Formula & Symmetry & System & lab value & Method & Remark & Result \\
\hline
GaAlO$_3$ & Cm, monoclinic & - & GaAlO3 (alloy, R-3c): band gap = 6.45 eV (film, XPS energy-loss onset) & HSE06@PBE & - & calculated electronic band gap 4.97 eV \\
HfZr$_2$N$_3$ & P$\bar{3}$m1, trigonal & (10$\bar{1}$0)-oriented surface, 5.6 Å thin film & - & vdW-DF2 & - & work function φ 3.63 eV \\
TaNb$_2$CN$_2$ & P3m1, trigonal & neutral antisite tantalum on the niobium sublattice (next to 6 N), 24-atom supercell, elemental reference states & - & PBEsol & - & energy of formation 0.03 eV \\
Pb2SSe & P4/nmm & neutral Pb-on-Se antisite, 32-atom cell & - & SCAN & - & largest on-site spin moment 0.000 μB \\
Zn5Se3Te2 & Imm2 & (100) surface, 4.1 Å film & - & PBEsol & - & ionization potential (IP) 5.63 eV \\
TaNbC$_2$ & - & (110)-oriented slab, approx. thickness: 11 Å, orientation: {100} (parent cubic basis), substitution: Hf for outermost Nb & - & PBEsol & doubtful & density of electronic states g(E) within roughly 0.2 eV on either side of the Fermi level 0.341 states/eV per atom \\
In$_2$TeS & Pmn2$_1$, orthorhombic & (100)-oriented surface, 6.3 Å thin film & - & RPBE & - & calculated smallest direct gap 0.315 eV \\
PtFeNi$_6$ & Fm$\bar{3}$m, cubic & - & - & revPBE & - & density of electronic states g(E) within roughly 0.4 eV on either side of the Fermi level 1.127 states/eV per atom; degree of spin polarisation around E$_F$ -58.03 %; largest on-site spin moment 3.016 μB \\
K10Au2AsP3 & P3m1 & - & - & PET-OMAD-S (machine-learned potential) & - & ΔH$_f$ -0.39 eV per atom \\
YAgMg & P-62m & - & a = 7.661, c = 4.138 Å & r²SCAN & - & a 7.099 angstrom; c-axis lattice parameter 4.832 angstrom; density 5.221 g/cm^3; average distance from each atom to its closest neighbor 2.922 angstrom; mean separation ⟨d⟩ between silver and its 6 closest neighbors 2.877 angstrom \\
L12 NiAu$_3$ & - & - & - & PET-OMAD-S (machine-learned potential) & - & atomic volume 15.3 A^3/atom \\
Ga$_2$AlAs$_3$ & P3m1, trigonal & (11$\bar{2}$0)-oriented surface, 6.0 Å thin film & - & PBE+D3(BJ) & - & calculated electronic band gap 0.23 eV \\
FeSi-type ZrSb & - & - & - & PBEsol & - & ΔH$_f$ -0.80 eV per atom \\
Ti2BiAlO6 & R3 & - & - & PBEsol & - & ΔH$_f$ -2.45 eV per atom \\
AlB2P2As & P3m1 & (11-20) surface, 7.0 Å film & - & PBE+D3(BJ) & doubtful: it includes the strain energy of another functional's geometry & γ$_{surf}$ 1.24 J/m2 \\
BN & - & S substituting for N in a sheet, 1 in 16 & - & LDA & doubtful & ionization potential (IP) 3.12 eV \\
FeO & P4$_2$/mmc, tetragonal & (101)-oriented surface, 4.9 Å thin film & - & PBE & not the ground state & γ$_{surf}$ 0.13 J/m2 \\
ScGaO$_3$ & C2/m, monoclinic & - & - & PBEsol & - & isotropic shear modulus μ (Hill approximation) 65.03 GPa; polycrystalline Young's modulus (Hill) 170.8 GPa; Poisson's ratio (Voigt–Reuss–Hill average) 0.314; polycrystalline longitudinal elastic wave velocity v$_l$ 7.220 km/s; transverse acoustic velocity v$_T$ in polycrystalline form 3.762 km/s \\
ThN & - & (001) film, about 13 Å thick & - & PBEsol & doubtful & work function φ 1.75 eV \\
Nb$_2$W$_2$S$_3$Se$_5$ & P3m1, trigonal & - & - & PBE+D3(BJ) & - & a 3.296 angstrom; c-axis lattice parameter 24.90 angstrom \\
CoNiGeSi & P2$_1$/m, monoclinic & (001)-oriented surface, 11.7 Å thin film & - & r²SCAN & - & work function φ 4.59 eV \\
IrPtSi2 & P21/m & (001) surface, 12.2 Å film & - & optB86b-vdW & - & density of electronic states g(E) within roughly 0.2 eV on either side of the Fermi level 0.306 states/eV per atom \\
RuCoAl$_2$ & P4/mmm, tetragonal & (110)-oriented surface, 10.3 Å thin film & - & PBEsol & - & density of electronic states g(E) within roughly 0.2 eV on either side of the Fermi level 0.864 states/eV per atom \\
β-Si3N4 & P63/m & (0001) surface, 7.3 Å film & Si3N4 (phase not stated): mean surface energy = 1.8 J/m² (clean powder) & RPBE+D3(BJ) & doubtful: it includes the strain energy of another functional's geometry & γ$_{surf}$ 3.36 J/m2 \\